{"compound": "Ti2Mo2CN", "space_group": "Imm2, #44", "method": "optB88-vdW", "E_form [eV atom⁻¹]": -0.75}
{"compound": "ZrIn2", "space_group": "Fddd, #70", "method": "PBEsol", "E_form [eV atom⁻¹]": -0.14, "experiment": "ZrIn2 (I41/amd): formation enthalpy -114.6 kJ/mol (298 K, drop solution calorimetry in liquid aluminium)"}
{"compound": "MgCd2BeS4", "space_group": "Pm, #6", "method": "SevenNet-0 (machine-learned potential)", "E_form [eV atom⁻¹]": -0.85}
{"compound": "Hg3Al3Sb3SO2", "space_group": "Cm, #8", "method": "LDA", "remark": "doubtful: it includes the strain energy of another functional's geometry", "E_form [eV atom⁻¹]": -0.50}
{"compound": "Fr2AgBiBr3Cl3", "space_group": "Fmm2, #42", "method": "r2SCAN", "E_form [eV atom⁻¹]": -1.48}
{"compound": "PbPtO4", "space_group": "I4_1md, #109", "method": "r2SCAN", "E_form [eV atom⁻¹]": -0.77}
{"compound": "PdCo8", "space_group": "I4/mmm, #139", "method": "optB88-vdW", "remark": "doubtful: it includes the strain energy of another functional's geometry", "E_form [eV atom⁻¹]": 0.05}
{"compound": "ZrSi2CGe2", "space_group": "Imm2", "method": "r2SCAN", "E_form [eV atom⁻¹]": 0.08}
{"compound": "Mg2BeO3", "space_group": "Cc, #9", "method": "r²SCAN+D3(BJ)-ATM", "E_form [eV atom⁻¹]": -2.82}
{"compound": "Hf2SnS6", "space_group": "C2/m", "method": "LDA", "E_form [eV atom⁻¹]": -1.43}
{"compound": "YZn3Sb3", "space_group": "P63/mmc", "method": "PBEsol", "E_form [eV atom⁻¹]": -0.28}
{"compound": "Mg2La2Cu2Si3Ge", "space_group": "C2, #5", "method": "r2SCAN", "E_form [eV atom⁻¹]": -0.53}